HSE06 hybrid DFT predicts that Zn2SeS (P4/nmm) (2 + 2 superlattice) has an atomic volume of 17.7 Å³/atom.
r2SCAN+SOC predicts that CdY3Al2 (P4/mmm) has an atomic volume of 24.3 Å³/atom.
r2SCAN meta-GGA gives ordered HfV2As0.5P0.5 (C2/m) ((2,2) superlattice) an atomic volume of 15.3 Å³/atom.
r2SCAN meta-GGA predicts that RhZn2Ga (P21/m) has an atomic volume of 14.1 Å³/atom.
Experiment gives HfPdSi (Pnma) a volume of 16.05 Å³/atom (diffraction). PET-OMAD-S (machine-learned potential) predicts that HfPdSi (hafnium palladium silicide) (Pnma) has an atomic volume of 15.8 Å³/atom.
r2SCAN+rVV10 gives NiPdB (nickel palladium boride) (P4/mbm) ((1,1) superlattice) an atomic volume of 10.1 Å³/atom.
r2SCAN meta-GGA gives Ba2HFI2 (P-4m2) ((1,1) superlattice) an atomic volume of 29.1 Å³/atom.
PET-OMat-S (machine-learned potential) predicts that In2Al2PNSb2 (Pmm2) ((1,1) superlattice) has an atomic volume of 24.4 Å³/atom.